DFT results

Compound, Space group, Theory, Remark, Result, measured
ordered Sn0.25Si0.75O2, "C2, No. 5", rigid-ion Morse (force field), -, shear modulus (Hill average) 21.68 GPa; Young's modulus (Hill average) 37.71 GPa; Poisson's ratio (Hill average) -0.130; longitudinal speed of sound in a polycrystal 3.541 km/s; transverse speed of sound in a polycrystal 2.644 km/s; elastic Debye temperature 344.8 K, -
Cr3HfN4, "Pm-3m, No. 221", MACE-MPA-0 (machine-learned potential), not the ground state, shear modulus (Hill average) 86.11 GPa; Young's modulus (Hill average) 228.8 GPa; elastic constant C11 410.3 GPa; elastic constant C12 128.9 GPa; elastic constant C44 61.30 GPa; Poisson's ratio (Hill average) 0.329, -
rhombohedral perovskite CsGeBr3, -, r2SCAN meta-GGA, -, shear modulus (Hill average) 7.56 GPa; Young's modulus (Hill average) 18.42 GPa; elastic constant C11 22.58 GPa; elastic constant C12 6.03 GPa; elastic constant C13 6.63 GPa, -
WS3, "P6/mmm, No. 191", PET-MAD-S 1.6 (machine-learned potential), -, shear modulus (Hill average) 39.68 GPa; Young's modulus (Hill average) 102.9 GPa; elastic constant C11 167.4 GPa; elastic constant C12 44.65 GPa; elastic constant C13 34.65 GPa; elastic constant C33 196.7 GPa, -
NaCl-type SnS, -, DFT (PBE), -, shear modulus (Hill average) 31.50 GPa; Young's modulus (Hill average) 79.36 GPa; elastic constant C11 133.0 GPa; elastic constant C12 16.04 GPa; elastic constant C44 20.27 GPa; Poisson's ratio (Hill average) 0.260, "SnS (Pnma): shear modulus = 14.5 GPa (ultrasonic pulse echo), Young's modulus = 39.6 GPa (ultrasonic pulse echo), Poisson's ratio = 0.251 (polycrystal, 97% dense, ultrasonic longitudinal and transverse speeds)"
Al2Ga3InP6, "R3, No. 146", GFN1-xTB (tight binding), -, shear modulus (Hill average) 36.41 GPa; Young's modulus (Hill average) 93.28 GPa; elastic constant C11 123.6 GPa; elastic constant C12 49.79 GPa; elastic constant C13 36.54 GPa; elastic constant C33 145.9 GPa, -
Al8CuAg6Pt, "Pmmm, No. 47", EAM (force field), doubtful: it relaxed to a cell whose proportions differ from the given one's by over 8%, shear modulus (Hill average) 32.89 GPa; Young's modulus (Hill average) 88.85 GPa, -
rock-salt LaN, "Fm-3m, No. 225", DFT (PBE), -, shear modulus (Hill average) 67.50 GPa; Young's modulus (Hill average) 171.2 GPa; elastic constant C11 205.4 GPa; elastic constant C12 81.59 GPa; elastic constant C44 71.49 GPa, -
AuIrMn3Mo3, "Pm, No. 6", PET-OMat-S (machine-learned potential), -, shear modulus (Hill average) 92.05 GPa; Young's modulus (Hill average) 245.2 GPa; Poisson's ratio (Hill average) 0.332; longitudinal speed of sound in a polycrystal 5.386 km/s; transverse speed of sound in a polycrystal 2.701 km/s; elastic Debye temperature 375.6 K, -
Na3As-type K3As, -, DFT (PBE), -, shear modulus (Hill average) 5.88 GPa; Young's modulus (Hill average) 15.33 GPa; elastic constant C11 21.92 GPa; elastic constant C12 12.50 GPa; elastic constant C13 4.48 GPa; elastic constant C33 29.55 GPa, -
alpha-SnSe, Pnma, rev-vdW-DF2, -, shear modulus (Hill average) 18.36 GPa; Young's modulus (Hill average) 45.66 GPa; Poisson's ratio (Hill average) 0.243, "shear modulus = 9.7 GPa (ultrasonic pulse echo), Young's modulus = 39 GPa (α), Poisson's ratio = 0.22 (α)"
RuTaO4, "P2_1/c, No. 14", MACE-MPA-0 (machine-learned potential), -, shear modulus (Hill average) 91.00 GPa; Young's modulus (Hill average) 243.4 GPa; Poisson's ratio (Hill average) 0.337; longitudinal speed of sound in a polycrystal 6.394 km/s; transverse speed of sound in a polycrystal 3.167 km/s; elastic Debye temperature 482.5 K, -
chalcopyrite AgGaS2, I-42d, PET-OMat-S (machine-learned potential), -, shear modulus (Hill average) 20.22 GPa; Young's modulus (Hill average) 54.56 GPa; elastic constant C11 80.31 GPa; elastic constant C12 53.33 GPa; elastic constant C13 51.35 GPa; elastic constant C33 71.86 GPa, "shear modulus = 19 GPa, Young's modulus = 52 GPa, C11 = 87.9 GPa (tetragonal, single crystal, 298 K), C12 = 58.4 GPa (tetragonal, single crystal, 298 K), C13 = 59.2 GPa (tetragonal, single crystal, 298 K), C33 = 75.8 GPa (tetragonal, single crystal, 298 K)"
HgCdSe2, P63mc, Stillinger-Weber (force field), -, shear modulus (Hill average) 24.62 GPa; Young's modulus (Hill average) 63.88 GPa; elastic constant C11 87.34 GPa; elastic constant C12 37.03 GPa; elastic constant C13 33.36 GPa; elastic constant C33 91.07 GPa, -
NaCl-type MgSe, -, DFT (PBEsol), -, shear modulus (Hill average) 44.51 GPa; Young's modulus (Hill average) 108.8 GPa; elastic constant C11 127.7 GPa; elastic constant C12 33.93 GPa; elastic constant C44 42.99 GPa, -
AlBNAs, "P-6m2, No. 187", PET-OMAD-S+D3(BJ) (machine-learned potential), -, shear modulus (Hill average) 37.65 GPa; Young's modulus (Hill average) 98.34 GPa; elastic constant C11 394.2 GPa; elastic constant C12 165.7 GPa; elastic constant C13 8.54 GPa; elastic constant C33 39.65 GPa, -
Ca2MgH4Sb2O10, P-1, MACE-MPA-0 (machine-learned potential), -, shear modulus (Hill average) 23.21 GPa; Young's modulus (Hill average) 58.98 GPa; Poisson's ratio (Hill average) 0.271; longitudinal speed of sound in a polycrystal 4.505 km/s; transverse speed of sound in a polycrystal 2.526 km/s; elastic Debye temperature 362.6 K, -
Co3Hf3Ge2Si, "P-62m, No. 189", PET-OMat-S (machine-learned potential), -, shear modulus (Hill average) 81.05 GPa; Young's modulus (Hill average) 209.7 GPa; elastic constant C11 244.9 GPa; elastic constant C12 113.4 GPa; elastic constant C13 134.1 GPa; elastic constant C33 277.8 GPa, -
Mg6S2SeTe3, "Cm, No. 8", SevenNet-0 (machine-learned potential), -, shear modulus (Hill average) 14.20 GPa; Young's modulus (Hill average) 38.09 GPa, -
Ba4GeBr4, "P-43m, No. 215", DFT (PBEsol), -, shear modulus (Hill average) 2.44 GPa; Young's modulus (Hill average) 7.06 GPa; elastic constant C11 27.77 GPa; elastic constant C12 18.62 GPa; elastic constant C44 1.56 GPa, -
PdPtTe2Se2, "Pm, No. 6", PET-OMAD-S (machine-learned potential), -, shear modulus (Hill average) 25.03 GPa; Young's modulus (Hill average) 67.23 GPa, -
ScInN2, P4/mmm, MACE-MPA-0 (machine-learned potential), -, shear modulus (Hill average) 115.4 GPa; Young's modulus (Hill average) 285.4 GPa; elastic constant C11 362.9 GPa; elastic constant C12 75.88 GPa; elastic constant C13 110.8 GPa; elastic constant C33 306.9 GPa, -
TaLuO4, "Pc, No. 7", MACE-MPA-0 (machine-learned potential), -, shear modulus (Hill average) 63.26 GPa; Young's modulus (Hill average) 166.2 GPa; Poisson's ratio (Hill average) 0.314; longitudinal speed of sound in a polycrystal 4.973 km/s; transverse speed of sound in a polycrystal 2.590 km/s; elastic Debye temperature 373.6 K, -
ordered Cd0.5Zn0.5Se, "R3m, No. 160", r2SCAN meta-GGA, -, shear modulus (Hill average) 20.85 GPa; Young's modulus (Hill average) 55.74 GPa; elastic constant C11 87.25 GPa; elastic constant C12 40.60 GPa; elastic constant C13 38.45 GPa, -
ordered Sn0.125Si0.875, "P-43m, No. 215", r2SCAN meta-GGA, -, shear modulus (Hill average) 59.56 GPa; Young's modulus (Hill average) 145.4 GPa; elastic constant C11 147.8 GPa; elastic constant C12 56.20 GPa; elastic constant C44 70.99 GPa, -
Zn3SeTe2, "P3m1, No. 156", SevenNet-0 (machine-learned potential), -, shear modulus (Hill average) 16.71 GPa; Young's modulus (Hill average) 44.68 GPa; elastic constant C11 68.29 GPa; elastic constant C12 37.27 GPa; elastic constant C13 30.10 GPa; elastic constant C33 80.33 GPa, -
Sr2HfZrO6, Pmm2, MACE-MPA-0 (machine-learned potential), -, shear modulus (Hill average) 60.02 GPa; Young's modulus (Hill average) 157.8 GPa; Poisson's ratio (Hill average) 0.315; longitudinal speed of sound in a polycrystal 5.998 km/s; transverse speed of sound in a polycrystal 3.120 km/s; elastic Debye temperature 425.6 K, -
Sn2Pd3Ni3, "Pm, No. 6", PET-OMat-S (machine-learned potential), -, shear modulus (Hill average) 39.38 GPa; Young's modulus (Hill average) 108.8 GPa, -
2H-WTe2, "P6_3/mmc, No. 194", DFT-LDA, -, shear modulus (Hill average) 40.93 GPa; Young's modulus (Hill average) 96.71 GPa; elastic constant C11 146.2 GPa; elastic constant C12 26.30 GPa; elastic constant C13 19.06 GPa, WTe2 (Pmn21): Young's modulus = 149.1 GPa (monolayer)
CdNaO2, P4/mmm, MACE-MPA-0 (machine-learned potential), -, shear modulus (Hill average) 30.25 GPa; Young's modulus (Hill average) 80.26 GPa; elastic constant C11 118.1 GPa; elastic constant C12 74.72 GPa; elastic constant C13 35.17 GPa; elastic constant C33 168.1 GPa, -
ZnIn2GeO6, P-6m2, MACE-MPA-0 (machine-learned potential), -, shear modulus (Hill average) 40.02 GPa; Young's modulus (Hill average) 107.4 GPa; elastic constant C11 213.4 GPa; elastic constant C12 140.6 GPa; elastic constant C13 92.12 GPa; elastic constant C33 96.81 GPa, -
InAlAsBi, "Pmm2, No. 25", DFT (PBE), doubtful, shear modulus (Hill average) 23.05 GPa; Young's modulus (Hill average) 58.90 GPa; Poisson's ratio (Hill average) 0.277; longitudinal speed of sound in a polycrystal 3.623 km/s; transverse speed of sound in a polycrystal 2.011 km/s; elastic Debye temperature 212.3 K, -